First-principles data

Ta<sub>2</sub>NbC<sub>3</sub> (No. 139) / PBEsol (remark: without LO-TO splitting) / highest phonon wavenumber at q = 0 (without LO–TO splitting) 630 cm-1
BaTi<sub>2</sub>SnO<sub>6</sub> (No. 123), on the lattice of PbTi2SnO6 / MACE-MPA-0 (machine-learned potential) (remark: without LO-TO splitting) / highest phonon wavenumber at q = 0 (without LO–TO splitting) 672 cm-1
TaW4 (C2/m) / PET-OMat-S (machine-learned potential) (remark: without LO-TO splitting) / highest phonon wavenumber at q = 0 (without LO–TO splitting) 201 cm-1
WMoS4, sheet, +1% biaxial strain in its plane / Stillinger-Weber (force field) (remark: without LO-TO splitting) / highest phonon wavenumber at q = 0 (without LO–TO splitting) 498 cm-1
In2GaP3 (I-4m2), -2% biaxial strain in the (001) plane / PBEsol (remark: without LO-TO splitting) / highest phonon wavenumber at q = 0 (without LO–TO splitting) 353 cm-1
2H-tungsten(IV) selenide, at 6 GPa / LDA (remark: without LO-TO splitting) / highest phonon wavenumber at q = 0 (without LO–TO splitting) 318 cm-1 [expt.: WSe2 (P63/mmc) at ambient pressure: highest zone-centre phonon 310 cm⁻¹ (resonant Raman scattering)]
Ba2CaHf3O9 (P-3m1) / SevenNet-0 (machine-learned potential) (remark: without LO-TO splitting) / highest phonon wavenumber at q = 0 (without LO–TO splitting) 793 cm-1
HfWO5 (Pmn21) / PET-MAD-S 1.6 (machine-learned potential) (remark: without LO-TO splitting) / highest phonon wavenumber at q = 0 (without LO–TO splitting) 983 cm-1
InGa<sub>5</sub>As<sub>6</sub> (No. 156), -2% uniaxial strain along [0001] / GFN1-xTB (tight binding) (remark: without LO-TO splitting) / highest phonon wavenumber at q = 0 (without LO–TO splitting) 265 cm-1
Sr<sub>2</sub>H<sub>2</sub>ClBr (No. 99) / PBEsol (remark: without LO-TO splitting) / highest phonon wavenumber at q = 0 (without LO–TO splitting) 933 cm-1
1T-HfS2 (P-3m1), +2.25% shear strain between [1-100] and [11-20] / PBE+D3(BJ) (remark: without LO-TO splitting) / highest phonon wavenumber at q = 0 (without LO–TO splitting) 333 cm-1 [expt.: unstrained HfS2 (1T, P-3m1): highest zone-centre phonon 340.2 cm⁻¹ (300 K, Raman scattering)]
KNbO3 (Amm2), +1.5% shear strain between [100] and [010] / PBEsol (remark: without LO-TO splitting) / highest phonon wavenumber at q = 0 (without LO–TO splitting) 575 cm-1 [expt.: unstrained KNbO3 (orthorhombic perovskite, Amm2): highest zone-centre phonon 600 cm⁻¹ (ceramic, 300 K, Raman)]
TiSSe (No. 156) / PBE+D3(BJ) (remark: without LO-TO splitting) / highest phonon wavenumber at q = 0 (without LO–TO splitting) 358 cm-1
ordered AlP<sub>0.5</sub>As<sub>0.5</sub> (No. 156), -0.75% biaxial strain in the (0001) plane / PBEsol (remark: without LO-TO splitting) / highest phonon wavenumber at q = 0 (without LO–TO splitting) 462 cm-1
ordered GeS<sub>0.5</sub>Se<sub>0.5</sub> (No. 129) / PET-MAD-S 1.6 (machine-learned potential) (remark: without LO-TO splitting) / highest phonon wavenumber at q = 0 (without LO–TO splitting) 281 cm-1
copper(I) chromite (No. 166) / SevenNet-l3i5 (machine-learned potential) (remark: not the ground state; without LO-TO splitting) / highest phonon wavenumber at q = 0 (without LO–TO splitting) 584 cm-1 [expt.: highest zone-centre phonon 703 cm⁻¹ (3-layer polytype, powder, Raman)]